Relaxed structures from a DFT study of Sr on Ge's site in GeSe2 (I-42d)

They can include metastable forms and reference structures, such as a clean host or a free molecule. Learned potentials proposed many of the starting structures, and made any amorphous part.

A periodic cell (Ge15Se32Sr, charge -2), relaxed in r2SCAN+rVV10 with forces of up to 0.14 eV/Å left:
48
Lattice="-11.5864 0 0 0 -11.5864 0 -5.7932 -5.7932 9.6418" pbc="T T T"
Ge -5.779 -11.584 0.049
Se -4.327 -4.3 1.13
Se -7.246 -7.265 1.161
Se -1.881 -1.797 1.216
Se -4.391 -10.161 1.336
Se -9.695 -9.719 1.272
Se -1.321 -7.27 1.271
Se -10.292 -4.358 1.26
Se -7.195 -1.451 1.277
Ge -11.283 -8.601 2.437
Ge -11.923 -2.978 2.38
Ge -5.771 -2.943 2.433
Ge -5.817 -8.644 2.459
Se -10.334 -13.058 3.378
Se -12.84 -10.134 3.46
Se -4.236 -7.243 3.53
Se -7.337 -4.35 3.515
Se -10.075 -7.105 3.845
Se -13.125 -4.481 3.792
Se -4.456 -13.18 3.86
Se -7.148 -10.009 3.866
Ge -8.821 -2.837 4.619
Ge -14.346 -8.743 4.664
Ge -8.635 -8.553 5.013
Ge -14.548 -3.044 4.998
Se -7.369 -12.915 5.744
Se -4.237 -10.22 5.796
Se -12.882 -7.295 5.813
Se -10.283 -4.245 5.802
Se -13.041 -13.133 6.093
Se -10.143 -10.031 6.134
Se -7.254 -7.033 6.219
Se -4.327 -4.565 6.235
Ge -14.455 -11.574 7.181
Ge -8.741 -11.631 7.18
Ge -14.369 -6.111 7.247
Ge -8.785 -5.447 7.213
Se -15.928 -13.011 8.348
Se -7.233 -10.227 8.339
Se -13.025 -16.067 8.387
Se -7.652 -15.445 8.367
Se -10.124 -7.084 8.361
Se -10.097 -13.068 8.494
Se -13.069 -10.15 8.473
Se -15.481 -7.678 8.452
Sr -5.776 -17.331 9.583
Ge -11.576 -11.593 9.632
Ge -5.797 -11.619 9.604

A periodic cell (Ge15Se32Sr), relaxed in r2SCAN+rVV10:
48
Lattice="-11.5864 0 0 0 -11.5864 0 -5.7932 -5.7932 9.6418" pbc="T T T"
Ge -0.019 -5.802 0.02
Ge -5.751 -11.581 0.242
Ge -5.798 -5.803 0.23
Se -10.734 -10.76 0.925
Se -0.922 -0.781 0.877
Se -10.139 -4.273 1.11
Se -1.488 -7.284 1.18
Se -7.244 -7.273 1.414
Se -4.337 -4.358 1.416
Se -4.346 -10.132 1.491
Se -7.196 -1.442 1.451
Ge -11.762 -8.975 2.238
Ge -11.454 -2.572 2.155
Ge -5.737 -2.862 2.631
Ge -5.836 -8.733 2.662
Se -10.107 -7.614 3.238
Se -13.041 -3.955 3.224
Se -10.019 -12.918 3.559
Se -13.138 -10.245 3.657
Se -4.374 -12.919 3.836
Se -7.188 -4.309 3.835
Se -7.218 -10.263 3.861
Se -4.387 -7.278 3.87
Ge -14.249 -14.231 4.775
Ge -8.902 -8.922 4.795
Ge -8.851 -2.926 4.847
Ge -14.363 -8.68 4.945
Se -10.513 -4.419 5.619
Se -12.645 -7.222 5.683
Se -7.758 -7.153 5.91
Se -3.749 -4.444 5.875
Se -7.449 -13.048 6.088
Se -12.845 -12.976 6.186
Se -10.332 -10.183 6.175
Se -4.207 -10.162 6.158
Ge -13.902 -5.915 7.216
Ge -9.215 -5.648 7.203
Ge -14.387 -11.604 7.385
Ge -8.82 -11.594 7.355
Sr -5.784 -5.712 7.55
Se -15.15 -7.364 8.444
Se -12.787 -15.886 8.546
Se -8.042 -15.741 8.462
Se -15.926 -13.061 8.493
Se -7.266 -10.15 8.455
Se -10.279 -7.276 8.566
Se -10.156 -13.042 8.66
Se -13.021 -10.153 8.666

A periodic cell (Ge15Se32Sr, charge +2), relaxed in r2SCAN+rVV10 with forces of up to 0.16 eV/Å left:
48
Lattice="-11.5864 0 0 0 -11.5864 0 -5.7932 -5.7932 9.6418" pbc="T T T"
Ge -5.838 -11.566 0.137
Ge -11.6 -5.749 0.1
Ge -5.729 -5.93 0.327
Se -10.718 -10.972 0.934
Se -0.937 -0.966 1.01
Se -1.418 -7.415 1.085
Se -4.397 -10.105 1.299
Se -10.118 -4.343 1.303
Se -4.412 -4.282 1.435
Se -7.315 -1.312 1.419
Se -7.276 -7.319 1.458
Ge -11.704 -9.106 2.14
Ge -11.454 -2.663 2.369
Ge -5.832 -8.796 2.644
Ge -5.884 -2.809 2.59
Se -10.037 -7.835 3.174
Se -13.116 -3.992 3.372
Se -13.216 -10.289 3.553
Se -10.041 -12.88 3.667
Se -4.375 -7.179 3.66
Se -4.45 -12.866 3.768
Se -7.275 -4.255 3.822
Se -6.978 -10.304 4.101
Ge -14.19 -8.425 4.576
Ge -14.447 -14.244 4.798
Ge -8.815 -9.022 4.843
Ge -8.83 -14.427 4.957
Se -12.504 -6.981 5.336
Se -7.871 -6.993 5.662
Se -10.531 -4.206 5.836
Se -4.035 -4.467 5.92
Se -13.018 -12.87 6.103
Se -7.389 -13.019 6.211
Se -10.288 -10.175 6.256
Se -15.501 -9.382 6.536
Ge -13.914 -5.865 6.87
Ge -9.196 -5.609 7.205
Ge -8.801 -11.595 7.458
Ge -14.33 -11.491 7.51
Sr -5.836 -6.327 7.69
Se -14.812 -7.761 8.199
Se -7.796 -15.893 8.432
Se -15.989 -12.902 8.371
Se -10.414 -7.251 8.426
Se -13.159 -15.993 8.536
Se -7.314 -10.097 8.612
Se -10.088 -13.112 8.73
Se -12.816 -10.193 8.741

A periodic cell (Ge15Se32Sr, charge +4), relaxed in r2SCAN+rVV10 with forces of up to 0.17 eV/Å left:
48
Lattice="-11.5864 0 0 0 -11.5864 0 -5.7932 -5.7932 9.6418" pbc="T T T"
Ge -5.873 -11.644 0.098
Ge -11.559 -5.8 0.157
Ge -5.849 -5.715 0.312
Se -0.793 -0.808 1.042
Se -10.58 -10.803 1.127
Se -1.388 -7.363 1.249
Se -10.09 -4.286 1.232
Se -4.346 -10.296 1.29
Se -7.255 -7.337 1.371
Se -4.388 -4.196 1.404
Se -7.343 -1.372 1.377
Ge -11.405 -2.622 2.307
Ge -11.648 -9.002 2.355
Ge -5.711 -8.741 2.496
Ge -5.874 -2.777 2.595
Se -13.145 -3.867 3.262
Se -9.978 -7.696 3.377
Se -4.282 -7.163 3.531
Se -13.218 -10.31 3.576
Se -9.962 -12.935 3.699
Se -7.198 -4.412 3.695
Se -4.622 -12.875 4.001
Se -6.88 -10.219 3.982
Ge -14.269 -8.5 4.62
Ge -8.906 -3.161 4.717
Ge -14.421 -14.167 4.806
Ge -8.637 -8.954 4.882
Se -12.536 -7.21 5.517
Se -10.63 -4.536 5.485
Se -3.922 -4.568 5.659
Se -7.559 -7.067 5.976
Se -10.079 -10.369 6.118
Se -13.019 -12.837 6.156
Se -4.13 -9.411 6.483
Se -7.546 -13.819 6.633
Ge -13.977 -5.974 6.867
Ge -9.261 -5.703 6.995
Ge -14.383 -11.416 7.485
Ge -8.785 -11.716 7.566
Sr -5.76 -5.391 7.866
Se -15.25 -7.702 8.095
Se -8.319 -15.407 8.32
Se -13.138 -16.06 8.46
Se -15.892 -12.927 8.483
Se -7.22 -10.225 8.51
Se -10.171 -7.235 8.51
Se -12.917 -10.023 8.668
Se -10.303 -13.028 8.77

A periodic cell (Ge15Se32Sr, charge -1, atomic moments summing to 0.6 μB), relaxed in r2SCAN+rVV10 with forces of up to 0.10 eV/Å left:
48
Lattice="-11.5864 0 0 0 -11.5864 0 -5.7932 -5.7932 9.6418" pbc="T T T"
Sr -1.572 -10.928 0.944
Se -1.52 -2.214 0.887
Se -4.299 -4.341 0.978
Se -7.23 -1.474 1.082
Se -7.24 -7.224 1.184
Se -10.099 -4.629 1.176
Se -10.14 -10.327 1.343
Se -4.513 -10.083 1.34
Se -1.326 -7.372 1.309
Ge -5.729 -2.917 2.241
Ge -11.655 -3.211 2.299
Ge -11.274 -8.639 2.501
Ge -5.84 -8.523 2.552
Se -10.22 -13.2 3.316
Se -7.194 -4.363 3.423
Se -4.281 -13.141 3.533
Se -4.248 -7.161 3.651
Se -7.191 -10.024 3.758
Se -10.011 -7.136 3.815
Se -12.975 -4.589 3.753
Se -12.798 -9.965 3.883
Ge -8.71 -2.923 4.56
Ge -2.852 -3.038 4.739
Ge -14.489 -8.638 4.946
Ge -8.625 -8.623 5.039
Se -7.318 -12.907 5.605
Se -10.142 -4.385 5.727
Se -13.045 -13.057 5.881
Se -4.361 -10.162 6.04
Se -4.352 -4.31 6.033
Se -10.11 -10.096 6.169
Se -7.177 -7.21 6.24
Se -13.149 -7.254 6.302
Ge -8.688 -11.742 7.127
Ge -8.583 -5.475 7.132
Ge -14.503 -11.701 7.16
Ge -14.577 -5.676 7.416
Se -7.23 -15.473 7.979
Se -12.893 -15.819 8.302
Se -15.903 -13.225 8.322
Se -7.193 -10.382 8.334
Se -10.066 -13.177 8.428
Se -13.046 -10.267 8.362
Se -9.889 -6.95 8.547
Se -16.043 -6.605 8.959
Ge -11.544 -11.668 9.547
Ge -11.623 -17.307 9.597
Ge -17.329 -11.798 9.565

A periodic cell (Ge15Se32Sr, charge +1, atomic moments summing to 0.7 μB), relaxed in r2SCAN+rVV10 with forces of up to 0.13 eV/Å left:
48
Lattice="-11.5864 0 0 0 -11.5864 0 -5.7932 -5.7932 9.6418" pbc="T T T"
Ge -11.589 -5.775 0.067
Ge -5.783 -11.531 0.203
Ge -5.762 -5.855 0.292
Se -10.731 -10.905 0.89
Se -0.928 -0.922 0.921
Se -1.468 -7.352 1.099
Se -10.12 -4.323 1.245
Se -4.345 -10.089 1.406
Se -7.264 -7.289 1.44
Se -4.375 -4.298 1.436
Se -7.254 -1.317 1.468
Ge -11.759 -9.073 2.122
Ge -11.469 -2.643 2.286
Ge -5.819 -2.813 2.614
Ge -5.836 -8.747 2.661
Se -10.104 -7.768 3.14
Se -13.092 -4.005 3.33
Se -10.059 -12.887 3.622
Se -13.158 -10.285 3.595
Se -4.402 -12.901 3.821
Se -4.375 -7.243 3.817
Se -7.258 -4.244 3.819
Se -7.1 -10.278 3.982
Ge -14.373 -14.279 4.822
Ge -8.903 -8.993 4.776
Ge -14.245 -8.574 4.79
Ge -8.847 -14.432 4.923
Se -12.586 -7.019 5.458
Se -7.931 -7.002 5.639
Se -10.549 -4.211 5.804
Se -12.932 -12.938 6.137
Se -3.961 -4.393 6.056
Se -7.401 -13.014 6.159
Se -10.333 -10.177 6.212
Se -4.071 -9.83 6.302
Ge -13.902 -5.855 7.063
Ge -9.211 -5.598 7.196
Ge -8.805 -11.573 7.395
Ge -14.368 -11.541 7.42
Sr -5.812 -6.374 7.558
Se -7.746 -15.904 8.362
Se -15.949 -12.979 8.44
Se -14.832 -7.553 8.391
Se -7.284 -10.114 8.546
Se -10.35 -7.228 8.503
Se -12.957 -15.882 8.565
Se -10.112 -13.044 8.695
Se -12.913 -10.183 8.695

A periodic cell (Ge15Se32Sr, charge +3, atomic moments summing to 0.6 μB), relaxed in r2SCAN+rVV10 with forces of up to 0.17 eV/Å left:
48
Lattice="-11.5864 0 0 0 -11.5864 0 -5.7932 -5.7932 9.6418" pbc="T T T"
Ge -5.83 -11.555 0.129
Ge -11.596 -5.764 0.116
Ge -5.756 -5.897 0.358
Se -10.732 -10.916 0.91
Se -0.935 -0.928 1.007
Se -1.43 -7.39 1.133
Se -4.367 -10.167 1.339
Se -10.132 -4.316 1.29
Se -4.398 -4.273 1.446
Se -7.3 -1.323 1.383
Se -7.259 -7.36 1.471
Ge -11.712 -9.085 2.175
Ge -11.465 -2.648 2.352
Ge -5.874 -2.798 2.586
Ge -5.782 -8.798 2.651
Se -10.045 -7.815 3.207
Se -13.154 -3.946 3.337
Se -10.051 -12.85 3.644
Se -13.205 -10.302 3.574
Se -4.351 -7.185 3.681
Se -7.294 -4.288 3.745
Se -4.514 -12.862 3.849
Se -6.955 -10.289 4.112
Ge -14.179 -8.447 4.613
Ge -8.877 -14.484 4.841
Ge -14.455 -14.214 4.817
Ge -8.805 -9.026 4.837
Se -12.496 -7 5.374
Se -7.84 -6.991 5.664
Se -10.603 -4.232 5.716
Se -4.019 -4.475 5.9
Se -13.022 -12.865 6.134
Se -10.236 -10.273 6.218
Se -7.427 -13.299 6.369
Se -15.519 -9.395 6.547
Ge -13.913 -5.872 6.883
Ge -9.235 -5.58 7.072
Ge -8.793 -11.65 7.505
Ge -14.337 -11.483 7.537
Sr -5.825 -6.254 7.692
Se -7.853 -15.667 8.246
Se -14.84 -7.762 8.198
Se -15.956 -12.926 8.433
Se -13.122 -15.978 8.518
Se -10.248 -7.185 8.476
Se -7.289 -10.133 8.57
Se -10.149 -13.112 8.761
Se -12.832 -10.17 8.761

A periodic cell (Ge15Se32Sr, charge +4), relaxed in r2SCAN+rVV10 with forces of up to 0.14 eV/Å left:
48
Lattice="-11.5864 0 0 0 -11.5864 0 -5.7932 -5.7932 9.6418" pbc="T T T"
Ge -11.536 -5.71 0.181
Se -11.067 -0.654 0.219
Se -4.196 -10.615 1.12
Se -7.162 -7.306 1.074
Se -1.258 -7.456 1.169
Se -4.404 -4.246 1.215
Se -7.4 -1.397 1.2
Se -1.302 -1.495 1.388
Se -9.966 -10.457 1.451
Se -10.108 -4.363 1.472
Ge -5.623 -8.597 2.255
Ge -5.915 -2.855 2.382
Ge -11.435 -8.868 2.534
Ge -11.522 -2.961 2.707
Se -4.145 -7.213 3.41
Se -4.569 -12.883 3.591
Se -13.013 -10.255 3.625
Se -6.941 -10.055 3.568
Se -9.958 -7.334 3.551
Se -7.18 -4.364 3.656
Se -13.269 -4.307 3.823
Se -10.134 -13.06 3.901
Ge -2.901 -8.745 4.72
Ge -3.184 -14.266 4.832
Ge -8.405 -8.623 4.833
Ge -8.67 -3.02 4.91
Se -10.205 -4.662 5.629
Se -4.329 -4.565 5.842
Se -9.804 -10.206 5.895
Se -4.399 -10.09 5.983
Se -13.165 -13.057 6.057
Se -13.042 -7.531 6.186
Se -7.203 -13.308 6.294
Se -7.177 -7.141 6.298
Ge -13.676 -5.319 6.269
Ge -14.447 -11.398 7.188
Ge -9.063 -5.989 7.212
Ge -8.563 -11.597 7.346
Se -12.896 -15.862 8.248
Se -10.389 -7.584 8.281
Se -10.256 -12.893 8.356
Se -13.076 -9.972 8.447
Sr -5.784 -15.235 8.509
Se -7.16 -10.123 8.551
Se -15.665 -12.773 8.694
Se -8.828 -15.722 8.81
Ge -11.742 -6.029 9.419
Ge -11.622 -11.443 9.599

A periodic cell (Ge15Se32Sr, charge +3, atomic moments summing to 0.6 μB), relaxed in r2SCAN+rVV10 with forces of up to 0.18 eV/Å left:
48
Lattice="-11.5864 0 0 0 -11.5864 0 -5.7932 -5.7932 9.6418" pbc="T T T"
Ge -5.866 -11.624 0.137
Ge -11.591 -5.766 0.106
Ge -5.792 -5.831 0.332
Se -10.656 -10.844 1.004
Se -0.854 -0.871 0.98
Se -1.412 -7.365 1.181
Se -10.096 -4.31 1.234
Se -4.4 -10.222 1.337
Se -7.272 -7.34 1.433
Se -4.392 -4.264 1.442
Se -7.319 -1.384 1.409
Ge -11.679 -9.026 2.255
Ge -11.41 -2.628 2.293
Ge -5.799 -8.79 2.601
Ge -5.853 -2.803 2.618
Se -10.011 -7.74 3.294
Se -13.099 -3.909 3.279
Se -13.208 -10.309 3.552
Se -4.345 -7.2 3.623
Se -10.019 -12.884 3.658
Se -7.239 -4.319 3.796
Se -4.49 -12.856 3.872
Se -6.975 -10.284 4.055
Ge -14.232 -8.494 4.611
Ge -14.372 -14.177 4.781
Ge -8.88 -2.961 4.85
Ge -8.756 -8.994 4.879
Se -12.506 -7.135 5.434
Se -10.579 -4.402 5.614
Se -3.904 -4.526 5.71
Se -7.688 -7.088 5.892
Se -12.976 -12.866 6.163
Se -10.216 -10.283 6.192
Se -7.456 -13.339 6.384
Se -4.026 -9.442 6.511
Ge -13.927 -5.95 6.863
Ge -9.239 -5.657 7.097
Ge -8.8 -11.665 7.502
Ge -14.346 -11.474 7.512
Sr -5.768 -5.684 7.732
Se -15.088 -7.748 8.121
Se -8.12 -15.605 8.373
Se -15.948 -12.934 8.429
Se -13.159 -16.055 8.505
Se -10.281 -7.25 8.492
Se -7.285 -10.154 8.551
Se -12.885 -10.113 8.735
Se -10.207 -13.078 8.755

A periodic cell (Ge15Se32Sr, charge +2), relaxed in r2SCAN+rVV10 with forces of up to 0.16 eV/Å left:
48
Lattice="-11.5864 0 0 0 -11.5864 0 -5.7932 -5.7932 9.6418" pbc="T T T"
Ge -11.625 -5.745 0.143
Ge -5.8 -11.552 0.15
Ge -5.7 -5.927 0.342
Se -10.767 -10.995 0.936
Se -1.468 -7.397 1.099
Se -0.994 -0.971 1.099
Se -4.336 -10.122 1.326
Se -10.152 -4.326 1.342
Se -4.389 -4.273 1.443
Se -7.292 -1.3 1.42
Se -7.242 -7.331 1.455
Ge -11.752 -9.121 2.117
Ge -11.499 -2.667 2.439
Ge -5.791 -8.791 2.64
Ge -5.883 -2.809 2.592
Se -10.073 -7.834 3.103
Se -13.147 -4.038 3.424
Se -13.205 -10.279 3.62
Se -10.083 -12.865 3.709
Se -4.363 -7.186 3.709
Se -4.437 -12.907 3.798
Se -7.304 -4.238 3.799
Se -6.967 -10.287 4.072
Ge -14.167 -8.406 4.633
Ge -8.837 -9.009 4.763
Ge -14.504 -14.331 4.872
Ge -8.825 -14.404 4.967
Se -12.518 -6.929 5.401
Se -7.925 -6.97 5.564
Se -10.532 -4.143 5.893
Se -13.046 -12.913 6.131
Se -4.12 -4.466 6.101
Se -7.359 -13.009 6.202
Se -10.285 -10.186 6.191
Se -15.477 -9.391 6.576
Ge -13.946 -5.842 6.952
Ge -9.17 -5.595 7.178
Ge -8.782 -11.568 7.411
Ge -14.33 -11.538 7.558
Sr -5.976 -6.845 7.772
Se -7.581 -16.018 8.291
Se -14.739 -7.784 8.258
Se -16.01 -12.914 8.435
Se -10.37 -7.231 8.437
Se -13.136 -15.965 8.596
Se -7.327 -10.083 8.633
Se -10.081 -13.074 8.683
Se -12.815 -10.218 8.764

A periodic cell (Ge15Se32Sr, charge +2), relaxed in r2SCAN+rVV10:
48
Lattice="-11.5864 0 0 0 -11.5864 0 -5.7932 -5.7932 9.6418" pbc="T T T"
Se -4.289 -4.363 0.854
Se -4.322 -9.996 0.976
Se -7.151 -7.181 1.049
Se -1.444 -2.052 0.974
Se -1.301 -7.301 1.108
Se -10.048 -4.548 1.117
Se -7.205 -1.423 1.102
Se -9.833 -9.953 1.235
Ge -5.876 -3.145 2.095
Ge -5.737 -8.582 2.305
Ge -11.62 -3.246 2.343
Ge -11.323 -8.442 2.42
Sr -2.411 -11.594 2.854
Se -4.268 -7.093 3.443
Se -7.32 -4.521 3.36
Se -10.189 -13.287 3.481
Se -7.079 -10.092 3.524
Se -9.699 -7.1 3.495
Se -4.551 -13.484 3.635
Se -12.912 -4.722 3.761
Se -12.498 -9.438 4.253
Ge -2.876 -3.248 4.727
Ge -8.585 -2.988 4.67
Ge -8.475 -8.665 4.824
Ge -3.047 -8.444 4.933
Se -4.303 -10.363 5.56
Se -13.071 -13.13 5.681
Se -7.105 -13.095 5.772
Se -9.937 -10.134 5.963
Se -4.495 -4.357 6.033
Se -6.978 -7.296 6.076
Se -9.865 -4.41 6.104
Se -13.573 -7.329 6.716
Ge -14.459 -11.678 6.992
Ge -8.553 -11.738 7.034
Ge -8.429 -5.872 7.267
Ge -14.803 -5.524 7.611
Se -10.101 -13.168 8.129
Se -15.897 -13.124 8.182
Se -12.982 -10.264 8.179
Se -7.212 -10.295 8.309
Se -10.02 -7.238 8.397
Se -12.994 -15.81 8.458
Se -6.938 -16.07 8.608
Ge -11.48 -11.696 9.345
Ge -5.684 -11.671 9.458
Se -16.721 -5.811 9.487
Ge -11.544 -5.798 9.515

A periodic cell (Ge15Se32Sr, charge +1, atomic moments summing to 0.7 μB), relaxed in r2SCAN+rVV10 with forces of up to 0.12 eV/Å left:
48
Lattice="-11.5864 0 0 0 -11.5864 0 -5.7932 -5.7932 9.6418" pbc="T T T"
Ge -11.593 -5.783 0.05
Ge -5.794 -11.565 0.2
Ge -5.773 -5.847 0.283
Se -10.725 -10.869 0.918
Se -0.912 -0.899 0.934
Se -1.454 -7.344 1.131
Se -10.126 -4.319 1.215
Se -4.376 -10.106 1.409
Se -7.27 -7.282 1.441
Se -4.374 -4.309 1.435
Se -7.251 -1.359 1.462
Ge -11.748 -9.047 2.178
Ge -11.451 -2.637 2.274
Ge -5.804 -2.824 2.628
Ge -5.855 -8.756 2.661
Se -10.09 -7.728 3.188
Se -13.085 -3.997 3.297
Se -10.047 -12.892 3.624
Se -13.161 -10.299 3.601
Se -4.393 -12.885 3.819
Se -4.378 -7.254 3.795
Se -7.235 -4.272 3.829
Se -7.128 -10.292 3.967
Ge -14.333 -14.246 4.795
Ge -8.893 -8.987 4.804
Ge -14.27 -8.596 4.787
Ge -8.847 -14.464 4.905
Se -12.592 -7.079 5.484
Se -10.537 -4.293 5.732
Se -7.862 -7.061 5.754
Se -3.902 -4.416 5.953
Se -7.43 -13.027 6.153
Se -12.916 -12.94 6.159
Se -10.323 -10.194 6.222
Se -4.086 -9.859 6.303
Ge -13.914 -5.898 7.055
Ge -9.221 -5.616 7.208
Ge -14.371 -11.552 7.433
Ge -8.81 -11.594 7.423
Sr -5.814 -6.065 7.604
Se -14.957 -7.563 8.343
Se -7.901 -15.818 8.438
Se -15.949 -13.007 8.442
Se -7.284 -10.117 8.54
Se -10.347 -7.257 8.51
Se -12.969 -15.922 8.551
Se -10.132 -13.069 8.708
Se -12.936 -10.169 8.7

A periodic cell (Ge15Se32Sr, charge +1, atomic moments summing to 0.6 μB), relaxed in r2SCAN+rVV10:
48
Lattice="-11.5864 0 0 0 -11.5864 0 -5.7932 -5.7932 9.6418" pbc="T T T"
Se -0.769 -2.164 0.464
Se -4.651 -9.853 1.044
Se -4.359 -4.334 1.001
Se -7.337 -1.404 1.08
Se -1.308 -7.378 1.158
Se -7.298 -7.149 1.198
Se -9.678 -9.952 1.261
Se -9.925 -4.786 1.253
Sr -2.366 -11.615 1.554
Ge -5.855 -2.926 2.18
Ge -11.42 -3.249 2.258
Ge -11.349 -8.64 2.41
Ge -5.904 -8.492 2.529
Se -10.151 -13.204 3.426
Se -7.229 -4.376 3.441
Se -4.368 -13.118 3.464
Se -13.003 -4.52 3.547
Se -4.237 -7.161 3.557
Se -7.144 -10.043 3.787
Se -10.025 -7.216 3.771
Se -12.745 -9.975 3.864
Ge -2.851 -3.002 4.641
Ge -8.662 -2.953 4.689
Ge -14.504 -8.609 4.892
Ge -8.629 -8.671 5.024
Se -13.039 -13.044 5.777
Se -7.217 -13.117 5.87
Se -4.335 -10.187 5.93
Se -10.066 -4.403 5.926
Se -4.42 -4.269 5.864
Se -10.062 -10.181 6.128
Se -7.165 -7.225 6.211
Se -13.264 -7.202 6.33
Ge -14.469 -11.672 7.1
Ge -8.647 -11.771 7.175
Ge -8.581 -5.65 7.288
Ge -14.669 -5.529 7.36
Se -12.916 -15.744 8.178
Se -15.894 -13.181 8.226
Se -13.011 -10.24 8.294
Se -10.153 -13.172 8.351
Se -7.211 -10.357 8.381
Se -7.128 -15.946 8.578
Se -10.008 -7.061 8.622
Se -16.205 -5.891 9.368
Ge -11.744 -17.279 9.522
Ge -17.251 -11.75 9.539
Ge -11.572 -11.667 9.518

A periodic cell (Ge15Se32Sr), relaxed in r2SCAN+rVV10 with forces of up to 0.27 eV/Å left:
48
Lattice="-11.5864 0 0 0 -11.5864 0 -5.7932 -5.7932 9.6418" pbc="T T T"
Ge -0.054 -5.782 0.043
Ge -5.703 -11.561 0.277
Ge -5.771 -5.817 0.255
Se -0.943 -0.822 0.824
Se -10.762 -10.769 0.892
Se -1.54 -7.289 1.145
Se -10.196 -4.272 1.178
Se -7.208 -7.282 1.449
Se -4.31 -4.367 1.439
Se -4.281 -10.118 1.515
Se -7.136 -1.411 1.505
Ge -11.818 -9.006 2.172
Ge -11.523 -2.569 2.211
Ge -5.802 -8.74 2.69
Ge -5.707 -2.865 2.658
Se -10.155 -7.664 3.14
Se -13.062 -3.989 3.339
Se -10.032 -12.893 3.55
Se -13.123 -10.247 3.685
Se -7.217 -4.294 3.797
Se -4.362 -12.935 3.885
Se -7.2 -10.277 3.866
Se -4.391 -7.267 3.942
Ge -8.978 -8.982 4.704
Ge -8.852 -14.479 4.839
Ge -14.302 -14.282 4.876
Ge -14.32 -8.659 4.965
Se -12.674 -7.092 5.649
Se -7.945 -7.082 5.659
Se -10.535 -4.291 5.713
Se -7.449 -13.021 6.083
Se -10.381 -10.2 6.146
Se -12.878 -12.942 6.199
Se -4.177 -10.106 6.204
Se -3.855 -4.307 6.216
Ge -9.195 -5.609 7.179
Ge -8.836 -11.573 7.329
Ge -13.901 -5.864 7.296
Ge -14.398 -11.586 7.444
Sr -5.773 -6.339 7.392
Se -7.73 -15.888 8.317
Se -15.956 -13.037 8.524
Se -7.296 -10.13 8.46
Se -12.759 -15.853 8.619
Se -10.142 -13.03 8.644
Se -14.978 -7.384 8.592
Se -10.248 -7.235 8.559
Se -13.001 -10.155 8.722

A periodic cell (Ge15Se32Sr, charge -1, atomic moments summing to 0.6 μB), relaxed in r2SCAN+rVV10:
48
Lattice="-11.5864 0 0 0 -11.5864 0 -5.7932 -5.7932 9.6418" pbc="T T T"
Ge -5.563 -11.563 0.036
Ge -0.073 -5.872 0.096
Ge -5.719 -5.782 0.072
Se -10.615 -10.494 1.069
Se -10.372 -4.154 1.117
Se -4.142 -10.106 1.276
Se -7.138 -7.261 1.267
Se -1.546 -7.265 1.274
Se -4.214 -4.368 1.264
Se -6.991 -1.416 1.278
Se -1.433 -1.031 1.612
Ge -11.677 -8.876 2.318
Ge -5.703 -8.75 2.444
Ge -5.624 -2.889 2.486
Ge -11.748 -2.729 2.499
Se -10.166 -7.377 3.383
Se -10.029 -12.995 3.48
Se -7.229 -10.221 3.54
Se -7.177 -4.328 3.543
Se -4.376 -7.27 3.739
Se -13.076 -4.268 3.701
Se -4.34 -13.041 3.836
Se -13.099 -10.116 3.768
Ge -8.747 -8.777 4.633
Ge -8.682 -2.898 4.691
Ge -14.471 -14.47 5.022
Ge -14.422 -8.601 4.963
Se -7.452 -7.08 5.66
Se -10.278 -4.302 5.696
Se -12.861 -7.096 5.851
Se -7.284 -13.052 5.97
Se -10.191 -10.123 5.968
Se -13.029 -12.982 6.19
Se -4.314 -10.053 6.185
Se -4.217 -4.361 6.291
Ge -8.828 -5.583 7.035
Ge -8.805 -11.667 7.105
Ge -14.19 -5.78 7.339
Ge -14.479 -11.53 7.391
Se -7.262 -16.113 8.255
Se -10.085 -7.216 8.291
Se -10.159 -13.056 8.437
Se -7.34 -10.333 8.417
Se -12.723 -15.866 8.465
Sr -6.401 -7.43 8.492
Se -15.913 -13.029 8.566
Se -13.014 -10.108 8.611
Se -15.133 -7.255 8.762

A periodic cell (Ge15Se32Sr, charge -1, atomic moments summing to 0.6 μB), relaxed in r2SCAN+rVV10 with forces of up to 0.11 eV/Å left:
48
Lattice="-11.5864 0 0 0 -11.5864 0 -5.7932 -5.7932 9.6418" pbc="T T T"
Sr -11.82 -11.393 0.552
Se -7.299 -7.228 1.08
Se -4.423 -4.341 1.062
Se -10.205 -4.364 1.213
Se -1.935 -2.151 1.198
Se -7.272 -1.423 1.166
Se -4.481 -10.11 1.271
Se -9.719 -9.579 1.343
Se -1.346 -7.167 1.283
Ge -5.814 -2.883 2.307
Ge -5.862 -8.558 2.414
Ge -11.294 -8.438 2.505
Ge -11.839 -3.155 2.452
Se -10.395 -13.075 3.396
Se -4.241 -13.142 3.528
Se -12.843 -10.005 3.54
Se -4.281 -7.166 3.502
Se -7.288 -4.266 3.534
Se -7.201 -9.904 3.811
Se -10.167 -6.946 3.95
Se -13.081 -4.592 3.872
Ge -8.781 -14.35 4.645
Ge -2.901 -8.694 4.702
Ge -2.947 -3.056 4.902
Ge -8.658 -8.431 4.978
Se -7.331 -12.827 5.712
Se -4.366 -10.209 5.781
Se -10.218 -4.138 5.876
Se -13.092 -13.068 5.973
Se -13.094 -7.29 5.983
Se -10.123 -9.966 6.091
Se -4.427 -4.416 6.129
Se -7.253 -6.999 6.214
Ge -14.539 -11.579 7.104
Ge -8.714 -11.526 7.152
Ge -14.607 -5.986 7.304
Ge -8.71 -5.385 7.255
Se -13.118 -15.975 8.326
Se -15.988 -13.029 8.287
Se -7.147 -10.141 8.291
Se -7.489 -15.429 8.362
Se -10.1 -13.001 8.395
Se -13.137 -10.143 8.357
Se -10.128 -7.003 8.356
Se -15.873 -7.409 8.534
Ge -11.654 -11.58 9.521
Ge -11.663 -17.308 9.602
Ge -5.776 -11.603 9.581
